Calculated properties

LaSiGeTaO8 (I-4m2)
functional: PBE
mean atomic volume: 13 A^3/atom

Ge₃Si₅ (Cmm2), +0.8% uniaxial strain along [010]
functional: r2SCAN
longest Si–X distance (X = first-shell neighbor): 2.405 angstrom
average strain perpendicular to the loading direction: -0.154 %

La2Nb2O9 (C2/m)
functional: PBEsol
enthalpy of formation: -2.8 eV per atom

CdMnO₆Ti₂ (R3̄), R-3 order with 0% unlike pairs
functional: PBE+rVV10L+U
remark: not the ground state
largest single-site spin moment (m_max): 4.582 μB

TlNiFeF6 (C2/c)
functional: r2SCAN
total magnetic moment per atom: 0.0 μB per atom

CoCu₅Sn₆ (P3̄m1)
functional: PET-OMat-S (machine-learned potential)
enthalpy of formation: 0.0 eV per atom

Li3YBr6 (Fm-3m)
functional: MACE-MPA-0 (machine-learned potential)
remark: without LO-TO splitting
top zone-centre optical mode: 219 cm-1

AlAsIn₂P₂ (P3m1)
functional: GFN1-xTB (tight binding)
mean atomic volume: 25 A^3/atom

LuNbO₈Si₂ (I4̄m2)
functional: MACE-MPA-0+D3(BJ) (machine-learned potential)
incompressibility: 211 GPa

Ti2Ta3Nb3C4 (P3m1), -0.5% uniaxial strain along [0001]
functional: r2SCAN
density of states N(E) averaged over approximately EF ± 0.4 eV: 0.506 states/eV per atom
E_strained − E_unstrained: 0.410 meV per atom
axial stress under uniaxial loading (tensile positive): -2.055 GPa

IrScSi₃ (I4mm), on the lattice of LaIrSi3
functional: PBEsol
ρ0λ along c: 19.72 10⁻¹⁶ Ω m²

trigonal Se (P3₁21)
functional: HSE06@PBE
calculated minimum direct band gap: 1.710 eV
experiment: smallest direct gap = 1.95 eV (at an unstated temperature)

HfZrTaS6, sheet, +1.5% biaxial strain in its plane
functional: PBE
avg. NN distance rNN: 2.518 angstrom
out-of-plane distance between the outermost atoms: 2.953 angstrom
minimum first-shell distance around S: 2.474 angstrom
longest S–X distance (X = first-shell neighbor): 2.599 angstrom

Y2O3 (P6/mmm)
functional: GW (G₀W₀@PBE)
calculated band gap: 3.4 eV
experiment: Y2O3 (Ia-3): band gap = 5.6 eV (approximate value)

Ta5HfC3Si3 (Cm), -3% biaxial strain in the (001) plane, other dimensions held
functional: PBEsol
avg. NN distance rNN: 2.224 angstrom
minimum first-shell distance around Si: 2.353 angstrom
longest Si–X distance (X = first-shell neighbor): 3.039 angstrom

GeSi (Pmma), -2% biaxial strain in the (010) plane
functional: rSCAN
mean atomic volume: 21 A^3/atom

Se₄SnV (P3̄m1), -3.6% biaxial strain in the (0001) plane
functional: r²SCAN+rVV10
remark: doubtful: the average over energy may be far from the value at the Fermi level itself, and can even change the other way
density of states N(E) averaged over approximately EF ± 0.2 eV: 0.360 states/eV per atom

HfMnO₆Sr₂ (P4/mmm), -2.4% biaxial strain in the (001) plane
functional: PBEsol
remark: not the ground state
relative change in the (001) interplanar spacing: 1.190 %

Hf₄S₃Se₄Te, sheet
functional: r2SCAN
calculated band gap: 0.7 eV

CuKN₂Ti (P4̄m2)
functional: PBEsol
direction-averaged hole mass mh (harmonic mean): 1.465 m_e

BaO₆SrZr₂ (P4/mmm)
functional: LDA
CBM effective mass: 0.47 m_e

ScZnInO4 (R3m)
functional: PBEsol
a-axis length: 3.401 angstrom
lattice parameter c: 26.43 angstrom
ρ: 5.443 g/cc
avg. NN distance rNN: 2.029 angstrom
minimum first-shell distance around Zn: 1.970 angstrom
longest Zn–X distance (X = first-shell neighbor): 2.036 angstrom

Al₂GaInO₆ (Cm)
functional: PBEsol
direction-averaged hole mass mh (harmonic mean): 3.229 m_e

HfTiS4 (P-3m1)
functional: PBE+D3(BJ)
mean atomic volume: 20 A^3/atom